First-principles data

r2SCAN gives La2IrPtC (space group P4/mmm) a volume of 21.7 Å³ per atom. r2SCAN gives NaCaNi (space group P-3m1) a volume of 29.8 Å³ per atom. r²SCAN+rVV10 gives GaAtBr (space group P1) a volume of 38.9 Å³ per atom. r²SCAN+U predicts that AmTiSi3O9 (space group P-6c2) has a volume of 12.8 Å³ per atom. r2SCAN predicts that PdAgAu2Sn6 (space group P21/c) has a volume of 23.1 Å³ per atom. r2SCAN predicts that CaSc3(BO3)4 (space group R32) has a volume of 11.0 Å³ per atom. r2SCAN predicts that Ag2CuO2 (space group Immm) has a volume of 12.9 Å³ per atom. r2SCAN predicts that YBiF6 (space group Fm-3m) has a volume of 21.9 Å³ per atom. r2SCAN predicts that CuZn15 (space group P-6m2) has a volume of 13.8 Å³ per atom. r²SCAN+rVV10 predicts that Ta3SCl7 (space group Cm) has a volume of 21.9 Å³ per atom. As measured, Co2As (P-62m) has a volume of 12.40 Å³/atom (diffraction). r2SCAN gives Co2As (space group Fm-3m) a volume of 12.6 Å³ per atom. r2SCAN gives Ca4AgGa (space group P4/mmm) a volume of 30.5 Å³ per atom. r2SCAN gives Ir2VIn (space group P4/mmm) a volume of 15.3 Å³ per atom. r2SCAN predicts that MnFeN2 (space group R3m) has a volume of 10.8 Å³ per atom. r2SCAN predicts that LaCoSn3 (space group I4mm) has a volume of 23.7 Å³ per atom. r²SCAN+rVV10 gives CuP4S3Br (space group Cmce) a volume of 23.2 Å³ per atom. r2SCAN predicts that Sc4Co3Ag (space group P4/mmm) has a volume of 16.7 Å³ per atom. r2SCAN gives Ca2Zn4Ge3Si (space group P-4m2) a volume of 18.8 Å³ per atom. r²SCAN+rVV10 predicts that C26H30N2NiO4P2S4 (space group P-1) has a volume of 10.3 Å³ per atom. r2SCAN predicts that PuPtGeH (space group P-6m2) has a volume of 16.0 Å³ per atom. r2SCAN gives Li4Pd3Si (space group R32) a volume of 14.4 Å³ per atom. r²SCAN+rVV10 predicts that CsTl2F3 (space group Pmc2_1) has a volume of 23.2 Å³ per atom. r2SCAN predicts that La6Ag2In (space group Immm) has a volume of 32.5 Å³ per atom. r²SCAN+U gives CuMn2SnCl8 (space group P2/m) a volume of 24.0 Å³ per atom.